Ac2Pt (Pnma) by r²SCAN -> magnetization M 0.00 Bohr magnetons per atom
cubic HNi (100) (Fm3̄m, #225), non-spin-polarized by r²SCAN -> E_vac − E_F 4.82 eV
Ba5Te2O11 (C2/m) by HSE06 -> computed band gap 4.16 eV
tetragonal B₄La (P4/mbm, #127) by r²SCAN -> average volume per atom 11.2 A^3/atom [measured: volume = 11.21 Å³/atom (diffraction)]
trigonal Ba₂LaPt₂ (0001) (P3̄m1, #164) by r²SCAN+rVV10 -> E_vac − E_F 2.63 eV
CaCu5-type Cu₅Sr by r²SCAN -> formation energy per atom -0.05 eV per atom
rhombohedral AcFO (R3̄m, #166) by r²SCAN+D4 -> average volume per atom 17.5 A^3/atom
SiO₂(0.7 nm)/HfO₂(1.8 nm)/TiN heterostructure having 1 Al and 2 Zr in its capping plane, 3 atom(s) missing from its oxygen plane, 4 missing from its contact plane and 2 O incorporated in its second plane by GGA-PBE -> interfacial separation energy 7.62 J/m²
SmPd2Au3 (Imm2) by r²SCAN -> formation energy per atom -0.66 eV per atom
TiN: the TiN(001) surface with 1 Hf, 1 N and 2 H added, structure 70ef73 by our DFT code (PBEsol) -> E − E_initial 0.21 eV
orthorhombic Cl₂Hg (Pnma, #62) by r²SCAN+rVV10 -> magnetization M 0.00 Bohr magnetons per atom
Ge:Ga ([Ga] = 10^20.05 cm⁻³) grown at 900 °C by VASP (PBEsol with hybrid band edges) -> log₁₀(compensating charge density/cm⁻³) 13.4
tetragonal AlBS₄Sr (P4/nbm, #125) by GGA-PBE -> formation energy per atom -1.12 eV per atom
zinc-blende CdTe (F-43m) by HSE06 -> computed min. direct gap 1.57 eV [measured: band gap = 1.5 eV (sphalerite, at Γ)]
B2 MgAu (Pm-3m) by r²SCAN -> average volume per atom 17.5 A^3/atom [measured: volume = 17.31 Å³/atom (diffraction)]
L12 Co₃Cr by GGA-PBE -> magnetization M 0.21 Bohr magnetons per atom
tetragonal Cu₂HfSi₂ (103) (I4/mmm, #139) by r²SCAN (remark: on (103), nearest to Hf and Si) -> r2SCAN NH₃(g) dissociative chemisorption barrier 0.05 eV, E_a(NH₃* dissociation, r2SCAN) 1.26 eV, r²SCAN transition state energy for dissociative chemisorption of NH₃ 0.05 eV, energy of dissociatively adsorbed NH₃ with adjacent fragments, using the r²SCAN functional -0.64 eV
Ge in Si(001) at +3.5% strain under H at Δμ = −0.6 eV by VASP (PBE) -> surface energy γ 0.854 J/m², average surface stress f 0.273 N/m, distance in Δμ to the closest phase boundary 0.36 eV, ΔE_seg -0.0369 eV
chalcopyrite As₂MgSi by HSE06 -> computed min. direct gap 1.80 eV [measured: optical gap = 1.83 eV (at an unstated temperature)]
SnS, doped with 10^18.52 cm⁻³ Na and 10^18.4 cm⁻³ Pb, grown at 300 °C with anion share 1 by our DFT code (r²SCAN) -> log₁₀ of the hole density in cm⁻³ 19.45, acceptor level above the valence band maximum 0.00141 eV, log10 dopant solubility [cm^-3] 20.09, chemical-potential supersaturation -0.291 eV
cubic AcAuTl (110) (F4̄3m, #216) by r²SCAN -> surface energy σ 0.75 J/m²
trigonal BPt₃Tc (101̄0) (P3m1, #156) by r²SCAN -> surface energy σ 1.35 J/m²
monoclinic ordered LiBa₀.₅Ca₀.₅H₃ (Cm, #8) by GGA-PBEsol -> ε_static (point-charge screening) 25.5
tetragonal GaZr (I4₁/amd, #141) by r²SCAN -> theoretical density 6.96 g/cm3, energy relative to competing phases -56 meV atom⁻¹, E_coh 4.99 eV per atom, DOS(E_F) 0.47 per eV per atom